Computed values

HSE06 run on rhombohedral ZrSrP₂ (R-3m) finished: volume = 22.9 Å³/atom
r²SCAN run on orthorhombic FeW₂B₂ (Immm) finished: volume = 10.3 Å³/atom
r2SCAN+rVV10 run on orthorhombic GeS₂F₁₂ (Pnnm) finished: volume = 13.8 Å³/atom
r²SCAN run on ScMg3Rh4 (R-3m) finished: volume = 15.1 Å³/atom
r²SCAN run on CaZn3O4 (Cm) finished: volume = 13.1 Å³/atom
r²SCAN run on orthorhombic GaPtNaO₄ (Imma) finished: volume = 11.8 Å³/atom
r²SCAN run on tetragonal AlNi₄La₂Si₃ (P-4m2) finished: volume = 16.4 Å³/atom
r²SCAN run on tetragonal IrNdSi₃ (I4mm) finished: volume = 17.7 Å³/atom
r2SCAN+rVV10 run on monoclinic In₄MnZnS₈ (Cm) finished: volume = 23.1 Å³/atom
r2SCAN+U run on monoclinic NiMgLa₂O₆ (C2/m) finished: volume = 11.4 Å³/atom
r²SCAN run on RbW2O6 (R3m), no spin finished: volume = 15.2 Å³/atom
r²SCAN run on orthorhombic Ru₂ThB₂ (Fddd) finished: volume = 14.9 Å³/atom
r2SCAN+rVV10 run on Pd4BiAs3 (Imm2) finished: volume = 18.2 Å³/atom
HSE06+D3 run on In4Se (I4/m) finished: volume = 24.1 Å³/atom
r²SCAN run on tetragonal TbLiSb₂ (P4/nmm) finished: volume = 24.5 Å³/atom
r²SCAN run on triclinic Al₄SiO₈ (P-1) finished: volume = 9.7 Å³/atom
r²SCAN run on ZrAl3C3 (P63/mmc) finished: volume = 11.7 Å³/atom
r²SCAN run on tetragonal Ga₅AgSe₈ (P-42m) finished: volume = 25.1 Å³/atom
r²SCAN run on TlPb4Se5 (I4/m) finished: volume = 29.2 Å³/atom
r²SCAN run on monoclinic CuLaTeS (P2₁/c) finished: volume = 23.8 Å³/atom; vs experimental value: volume = 23.46 Å³/atom (153 K, diffraction)
r²SCAN run on orthorhombic ScBiSe (Pnma) finished: volume = 26.1 Å³/atom
r2SCAN+rVV10 run on hexagonal ordered GaTe₀.₅Se₀.₅ (P-6m2) finished: volume = 27.3 Å³/atom
r2SCAN+U run on murdochite-type MnNi₆O₈ finished: volume = 9.7 Å³/atom; vs experimental value: volume = 9.60 Å³/atom (diffraction)
r²SCAN run on cubic InHgCu₄ (F-43m) finished: volume = 14.6 Å³/atom